Calculated properties

HfGeO4 [I41/a] | DFT (PBE) | unit cell dimension a 4.900 Å | cell parameter along the c axis 10.639 Å; vs experimental value: a = 4.862, c = 10.497 Å